Simulation summary

chalcopyrite copper indium sulfide was studied in GAM, where its computed widest band gap in the vicinity of the Fermi level equals 0.397 eV and its computed energy gap between occupied and unoccupied states equals 0.397 eV. Experiment gives it a band gap of 1.5 eV (chalcopyrite). calcium orthostannate [Imma] was studied in GW (G0W0@r2SCAN), where its computed widest band gap in the vicinity of the Fermi level equals 3.962 eV and its computed energy gap between occupied and unoccupied states equals 3.962 eV. Measurements on Ca2SnO4 (Pbam) find a band gap of 5.05 eV. Within GW (G0W0@r2SCAN), a neutral F interstitial in BiSF [Pnma] (24-atom cell) (remark: doubtful) is found to have a computed widest band gap in the vicinity of the Fermi level of 1.320 eV. The point defect Te_As (site 1 of 3) in In5Al3P5As3 [P3m1] (sublattice concentration 1/9) was studied in HSE06 hybrid DFT, where its computed widest band gap in the vicinity of the Fermi level equals 1.014 eV and its computed energy gap between occupied and unoccupied states equals 0.000 eV. The neutral point defect He_i in Ba2LuSbO6 [Fm-3m] (40 atoms per supercell) was studied in HSE06 hybrid DFT, where its computed widest band gap in the vicinity of the Fermi level equals 5.336 eV and its computed energy gap between occupied and unoccupied states equals 5.336 eV. manganese carbodiimide [R-3m] was studied in r2SCAN+rVV10, where its computed widest band gap in the vicinity of the Fermi level equals 1.836 eV and its computed energy gap between occupied and unoccupied states equals 1.836 eV. Experimentally, it has a band gap of 3.4 eV (powder, 295 K, N K-edge X-ray emission and absorption). Within HSE06 hybrid DFT, I substituting for Te (site 1 of 2) in BaIn2Te4 [Cccm] (1 in 16) is found to have a computed widest band gap in the vicinity of the Fermi level of 1.504 eV and a computed energy gap between occupied and unoccupied states of 0.000 eV. LiCd2GaS4 [I-42m] was studied in r2SCANh, where its computed widest band gap in the vicinity of the Fermi level equals 3.110 eV and its computed energy gap between occupied and unoccupied states equals 3.110 eV. Within r2SCAN meta-GGA, N substituting for O in MgCoO3 [R-3] (1 in 24) (remark: doubtful: the result may have an error that comes from the set-up or the analysis) is found to have a computed widest band gap in the vicinity of the Fermi level of 0.258 eV. The neutral point defect Rh_Cu in CuRhF6 [R-3] (32 atoms per supercell) was studied in r2SCAN meta-GGA, where its computed widest band gap in the vicinity of the Fermi level equals 0.990 eV and its computed energy gap between occupied and unoccupied states equals 0.173 eV. Within HSE06 hybrid DFT, BaTi2AlO6 [Cm] is found to have a computed widest band gap in the vicinity of the Fermi level of 1.899 eV, a computed energy gap between occupied and unoccupied states of 1.718 eV and a maximum local spin moment of 0.750 Bohr magnetons. Within r2SCAN meta-GGA, the neutral point defect V_I in Mn2Cl2BrI [Cm] (24 atoms per supercell) (remark: doubtful: the cell, or its vacuum, may be too small for this result) is found to have a computed widest band gap in the vicinity of the Fermi level of 1.460 eV and a computed energy gap between occupied and unoccupied states of 0.344 eV. Within DFT-LDA, Cs2NiBrCl5 [I4mm] is found to have a computed widest band gap in the vicinity of the Fermi level of 4.332 eV and a computed energy gap between occupied and unoccupied states of 0.258 eV. MgZn7S4Se4 [Cm] was studied in r2SCAN meta-GGA, where its computed widest band gap in the vicinity of the Fermi level equals 2.251 eV and its computed energy gap between occupied and unoccupied states equals 2.251 eV. Rb2KRhF6 [Fm-3m] was studied in B1WC, where its computed widest band gap in the vicinity of the Fermi level equals 4.282 eV and its computed energy gap between occupied and unoccupied states equals 4.282 eV. Within HSE06 hybrid DFT, Ba2H3I [P-3m1] is found to have a computed widest band gap in the vicinity of the Fermi level of 3.170 eV and a computed energy gap between occupied and unoccupied states of 3.170 eV. Within HSE06+D3(BJ), Zr2TiS6 [P-3m1] is found to have a computed widest band gap in the vicinity of the Fermi level of 1.159 eV and a computed energy gap between occupied and unoccupied states of 1.159 eV. Within TPSSh, the point defect N_O in LaZrSbO6 [P312] (with 5.56% nitrogen) is found to have a computed widest band gap in the vicinity of the Fermi level of 2.223 eV, a computed energy gap between occupied and unoccupied states of 2.223 eV, a total magnetic moment per cell of 1 Bohr magnetons and a maximum local spin moment of 0.573 Bohr magnetons. The neutral point defect V_S in Zn4STe3 [R3m] (32 atoms per supercell) was studied in HSE06 hybrid DFT, where its computed widest band gap in the vicinity of the Fermi level equals 1.951 eV and its computed energy gap between occupied and unoccupied states equals 1.951 eV. Within r2SCAN+D3(BJ)-ATM, a neutral Al vacancy (site 2 of 5) in Sc2InAl5N8 [Pm] (32-atom cell) is found to have a computed widest band gap in the vicinity of the Fermi level of 1.131 eV and a computed energy gap between occupied and unoccupied states of 0.673 eV. Within HSE06 hybrid DFT, LuSi2NbO8 [I-4] is found to have a computed widest band gap in the vicinity of the Fermi level of 4.350 eV and a computed energy gap between occupied and unoccupied states of 4.350 eV. The neutral point defect V_F in K4H3F [I4/mmm] (32 atoms per supercell) was studied in RS-DDH, where its computed widest band gap in the vicinity of the Fermi level equals 3.046 eV, its computed energy gap between occupied and unoccupied states equals 2.580 eV, its total magnetic moment per cell equals 1 Bohr magnetons and its maximum local spin moment equals 0.014 Bohr magnetons. The point defect Ga_Ni in Na2NiO2 [Cmc2_1] (sublattice concentration 1/6) was studied in r2SCAN+rVV10, where its computed widest band gap in the vicinity of the Fermi level equals 0.686 eV and its computed energy gap between occupied and unoccupied states equals 0.076 eV. Within r2SCAN meta-GGA, the point defect Zr_Cu in BaCu2O2 [I4_1/amd] (sublattice concentration 1/12) is found to have a computed widest band gap in the vicinity of the Fermi level of 0.681 eV and a computed energy gap between occupied and unoccupied states of 0.043 eV.